1. SrGeSe3 [C2/m], (001) surface, 14.1 Å film: DFT-PBEsol conduction band minimum below the vacuum level 3.73 eV
2. WReS4 [P-1], atomically thin sheet, 2L: rVV10 E_vac − E_VBM 5.85 eV
3. MgPd2 [Pnma], (001)-oriented surface, thickness t = 8.1 Å: r2SCAN+SOC near-Fermi-level density of states (DOS, window half-width ≈ 0.2 eV) 0.474 states/eV per atom
4. W3MoSe5Te3 [P1], neutral Se-on-Te antisite (next to 3 W), 24-atom cell, from the pure elements: MACE-MPA-0 (machine-learned potential) (remark: doubtful: it includes the strain energy of another functional's geometry) formation enthalpy -0.76 eV
5. FePt4Pd4 [I4/mmm]: PET-OMat-S (machine-learned potential) lowest zone-center optical phonon frequency (negative if imaginary) 90.51 cm-1
6. Pt3TeS2Se3 [Cm], neutral S-on-Se antisite (SSe) (site 3 of 3), 27-atom supercell: HSE06+D3(BJ) near-Fermi-level density of states (DOS, window half-width ≈ 0.4 eV) 0.087 states/eV per atom
7. ordered Cd0.5Zn0.5S0.5Se0.5 [Pmn21], As at the Se position (AsSe), 1 of 8 replaced: DFT (LDA) (remark: doubtful: it includes the strain energy of another functional's geometry) ΔE_sub 2.13 eV
8. ordered W0.5Mo0.5S2 [Cm]: rVV10 calculated maximum gap around the Fermi energy 0.867 eV, calculated energy separation between the highest filled and lowest empty states 0.867 eV; vs measured: W0.5Mo0.5S2 (alloy, P63/mmc): band gap 1.4 eV (photoluminescence at ambient conditions)
9. Hf4BC3 [Pm-3m], O at the B position (OB), 1 of 4 replaced: DFT-PBEsol near-Fermi-level density of states (DOS, window half-width ≈ 0.4 eV) 0.196 states/eV per atom
10. Nb2W2Mo [Fmm2], (110) surface, 6.5 Å film: HISS near-Fermi-level density of states (DOS, window half-width ≈ 0.2 eV) 0.711 states/eV per atom
11. GeO2 [C2/m]: DFT-PBEsol compression modulus 187 GPa; vs measured: GeO2 (rutile, P42/mnm): bulk modulus 257.6 GPa (ultrasonics)
12. Hf5ZnSb3 [P63/mcm], neutral vacancy on the Zn sublattice (VZn), relative to the pure elements, supercell of 36 atoms: DFT-r2SCAN formation enthalpy 1.40 eV
13. FrPbCO3F [P-6m2], (11-20)-oriented surface, thickness t = 8.1 Å: DFT-r2SCAN E_vac − E_VBM 5.71 eV
14. Sr4GeS5 [I4], neutral vacancy on the Ge sublattice (VGe), 40-atom supercell: DFT (LDA) calculated energy separation between the highest filled and lowest empty states 0.950 eV
15. ordered Si0.5Ge0.5 [P-6m2], Sn at the Ge position (SnGe) (site 1 of 3), 1 of 24 replaced: PET-OMat-S (machine-learned potential) ΔE_sub 0.45 eV
16. TiNb [I4/mmm], neutral Ti-on-Nb antisite (TiNb) (site 2 of 2), 32-atom supercell: DFT-r2SCAN near-Fermi-level density of states (DOS, window half-width ≈ 0.4 eV) 1.529 states/eV per atom
17. Hf2Ni2Sn [P42/mnm]: DFT-PBEsol enthalpy of formation -0.61 eV atom⁻¹
18. La2Te5 [Cmcm], neutral vacancy on the Te sublattice (VTe) (site 2 of 5), 28-atom supercell: r2SCAN+D3(BJ) near-Fermi-level density of states (DOS, window half-width ≈ 0.4 eV) 0.281 states/eV per atom
19. VPt4Pd2 [C2/m]: SevenNet-0 (machine-learned potential) average volume per atom 15.2 Å^3/atom
20. CsCl-type VRu, Ni at the vanadium position (Ni_V), 1 of 16 replaced: DFT-HSE06 near-Fermi-level density of states (DOS, window half-width ≈ 0.4 eV) 0.769 states/eV per atom
21. Pt9CuSn2 [P4/mmm], Ir at the Pt position (IrPt) (site 4 of 4), 1 of 18 replaced: PET-OMat-S (machine-learned potential) ΔE_sub 0.64 eV
22. ordered Na0.5Li0.5CaTlSn [P-4m2]: DFT-r2SCAN mixing enthalpy with respect to F-43m NaCaTlSn and F-43m LiCaTlSn 0.422 meV per atom
23. VNi7 [Fm-3m], neutral vacancy on the Ni sublattice (v_Ni) (next to 12 Ni), 32-atom supercell, Ni-rich conditions: SOGGA formation enthalpy 1.83 eV
24. BaAuIn3 [Fmm2]: DFT-r2SCAN average volume per atom 27.9 Å^3/atom